First-principles data

| crystal | symmetry | case | theory | remark | result | experiment |
|---|---|---|---|---|---|---|
| CSe2 | Pbcn | - | r2SCAN+D3(BJ) | - | average volume per atom 30 Å³/atom | - |
| WSSe | P3m1 | P3m1 order with 33% unlike pairs | HSE06+D3 | - | calculated band gap Eg 1.2 eV | WSSe (R3m): optical gap 1.77 eV (film, 1 layer, 295 K, micro-photoluminescence peak) |
| LiHg2AlSe4 | I-4 | - | r²SCAN | - | elastic tensor component C33 57.05 GPa; elastic tensor component C44 21.81 GPa; polycrystalline Poisson's ratio ν (Hill average) 0.333; vL (polycrystal) 3.336 km s⁻¹; transverse wave speed cT in a polycrystalline solid 1.670 km s⁻¹; ΘD (elastic) 187.9 K | - |
| RhB2 | Pmmn | - | vdW-DF-cx | - | calculated band gap Eg 0.0 eV | - |
| Pb2MoWO8 | I-4 | in the Ba2MoWO8 lattice | r²SCAN | - | average electron effective mass 1.17 mₑ | - |
| As2Se3 (diarsenic triselenide) | C2/m | - | HSE06+D3 | doubtful | hole effective mass mh* harmonically averaged over directions 0.465 mₑ | - |
| CsLiZrF6 | P-31c | - | r²SCAN | - | hole effective mass mh* harmonically averaged over directions 2.070 mₑ; energy relative to the ordered P312 structure -0.213 meV/atom | - |
| 1T-hafnium(IV) selenide | - | - | GLLB-SC | - | calculated band gap Eg 1.2 eV | band gap 1.13 eV (CdI2 type, indirect, optical absorption) |
| Au4In3Sb3 | P3m1 | (0001) plane strained biaxially by -1% | SevenNet-l3i5 (machine-learned potential) | - | average volume per atom 25 Å³/atom | - |
| C18H15IF3NO | P1 | - | rVV10 | doubtful: the cell isn't fully relaxed | average volume per atom 11 Å³/atom | - |
| FeRh2Al3 | P4/mmm | - | r²SCAN | - | lowest q = 0 optical phonon frequency ν_opt (minus sign if imaginary) 128.7 1/cm | - |
| PdTe (palladium monotelluride) | P63mc | - | rSCAN | - | formation energy -0.1 eV per atom | PdTe (P63/mmc): formation enthalpy -39 kJ/mol (298 K) |
| Cs4RbKBi2 | P-62m | - | PBEsol | - | average volume per atom 52 Å³/atom | - |
| Ta2PtNiCu2Al2 | P-4m2 | - | vdW-DF | - | formation energy -0.3 eV per atom | - |
| FeNi6Cu | P4/mmm | - | PBEsol | - | lowest q = 0 optical phonon frequency ν_opt (minus sign if imaginary) 156.8 1/cm | - |
| In2SSe2 | Immm | - | r²SCAN | - | formation energy -0.6 eV per atom | - |
| GaAlSe2 | P-6m2 | - | HSE06+D3 | - | a 3.749 Å; unit-cell parameter c 16.58 Å; D_calc 4.189 g cm⁻³; mean nearest-neighbor separation 2.448 Å; minimum first-shell distance around Al 2.444 Å; maximum first-shell Al–neighbour separation r_max 2.570 Å | - |
| V3WCN2 | Imm2 | (010) plane strained biaxially by -1.2% | PET-OMAD-S (machine-learned potential) | - | average volume per atom 10 Å³/atom | - |
| NbW2MoSe8 | Imm2 | - | rev-vdW-DF2 | - | formation energy -0.7 eV per atom | - |
| Mn2Co3Zn | P-3m1 | - | PBEsol | - | D_calc 8.874 g cm⁻³; mean nearest-neighbor separation 2.393 Å; a 3.961 Å; unit-cell parameter c 9.698 Å; mean bond length between the Zn site and its 8 nearest neighbours 2.442 Å | - |
| Ru2B3 | P63/mmc | - | r²SCAN | - | calculated band gap Eg 0.0 eV | - |
| TiNb2WC4 | R3m | - | PET-OMAD-S (machine-learned potential) | without LO-TO splitting | top zone-centre optical mode 691 1/cm | - |
| Sc6O | P-31m | (0001) plane strained biaxially by -3.6% | HSE06 | - | density of states N(E) averaged over approximately EF ± 0.2 eV 0.911 states/eV per atom | - |
| Ta2Ir12AlGa | I4/mmm | - | PET-OMat-S (machine-learned potential) | - | elastic tensor component C44 187.0 GPa; polycrystalline Poisson's ratio ν (Hill average) 0.278; vL (polycrystal) 5.024 km s⁻¹; transverse wave speed cT in a polycrystalline solid 2.788 km s⁻¹; ΘD (elastic) 376.4 K | - |